We ran r2SCAN on orthorhombic Cu2ZnGaTe4 (copper zinc gallium telluride) (Fmm2) and found that its volume is 27.0 Å³ per atom.

We ran SG4 on orthorhombic Ba3Ti2O7 (barium titanium oxide) (Imm2) and found that its volume is 14.0 Å³ per atom.

When rhombohedral Sn5Te6 (tin telluride) (R-3m) is calculated with r2SCAN+rVV10, the volume is 31.9 Å³ per atom.

We ran r2SCAN on trigonal CdCu7O8 (cadmium copper oxide) (P3m1) and found that its volume is 11.7 Å³ per atom.

We ran r2SCAN on tetragonal intermetallic CrFe2Ni9 (P4/mmm) and found that its volume is 10.9 Å³ per atom.

We ran r2SCAN on rhombohedral Ga7N6Sb (R3m) and found that its volume is 13.7 Å³ per atom.

We ran MACE-MPA-0 (machine-learned potential) on cubic intermetallic TiTaFeCo (F-43m) ((001) biaxial strain, ε = -2%) and found that its volume is 13.6 Å³ per atom.

We ran r2SCAN on Nb7Co (Im-3m) and found that its volume is 17.1 Å³ per atom.

When trigonal In3AlN2As2 (P3m1) is calculated with MS0, the volume is 20.0 Å³ per atom.

When monoclinic MnGeO3 (C2/c) (alternating spin-up and spin-down (001) planes) is calculated with r2SCAN, the volume is 11.8 Å³ per atom. When MnGeO3 (Pbca) is measured, the volume is 12.20 Å³/atom (diffraction).

We ran PBEsol on monoclinic intermetallic Sr4Ni3PdIn4 (Pm) ((010) biaxial strain, ε = +1%) and found that its volume is 23.1 Å³ per atom.

We ran rMS-RPBEl on MgBeZn2Se4 (I-42m) and found that its volume is 22.7 Å³ per atom.

When monoclinic intermetallic Ta2Nb7 (C2/m) (at a pressure of 2 GPa) is calculated with r2SCAN, the volume is 17.8 Å³ per atom.

When tetragonal intermetallic WPd3Cu2 (P4/mmm) ((001) biaxial strain, ε = +2%) is calculated with PBEsol, the volume is 13.7 Å³ per atom.

We ran r2SCAN on monoclinic Pb4Cd2Se3Te3 (Cm) (at a pressure of 3 GPa) and found that its volume is 28.3 Å³ per atom.

We ran r2SCAN on rorisite (CaFCl) ((001) biaxial strain, ε = -1.2%) and found that its volume is 17.1 Å³ per atom. In experiments on unstrained CaFCl (P4/nmm), the volume is 17.23 Å³/atom (diffraction).

We ran SevenNet-l3i5 (machine-learned potential) on GdOCl (P4/nmm) and found that its volume is 17.8 Å³ per atom.

We ran PBEsol on tetragonal CdAs2 (cadmium arsenide) (I4122) ((100) biaxial strain, ε = -1.6%) and found that its volume is 24.3 Å³ per atom.

When monoclinic Sr2GeO2Te2 (C2/m) (at a pressure of 3 GPa) is calculated with r2SCAN, the volume is 22.0 Å³ per atom.

We ran MACE-MPA-0 (machine-learned potential) on orthorhombic intermetallic Co2RuNiCu3 (Fmm2) (I4mm configuration, 0% heteroatomic pairs) and found that its volume is 11.9 Å³ per atom.

We ran BEEF-vdW on tetragonal intermetallic Co3Ni2Cu (P4mm) and found that its volume is 11.2 Å³ per atom.

We ran GAM on monoclinic InAlTe2 (indium aluminum telluride) (Cm) (uniaxially strained by -1.5% along [100]) (remark: doubtful: it relaxed to a cell whose proportions differ from the given one's by over 8%) and found that its volume is 39.0 Å³ per atom.

When trigonal Sr3Ta2ZrO9 (strontium tantalum zirconium oxide) (P-3m1) is calculated with revTPSS, the volume is 13.6 Å³ per atom.

We ran r2SCAN on Ag2SrO2 (P-3m1) and found that its volume is 15.9 Å³ per atom.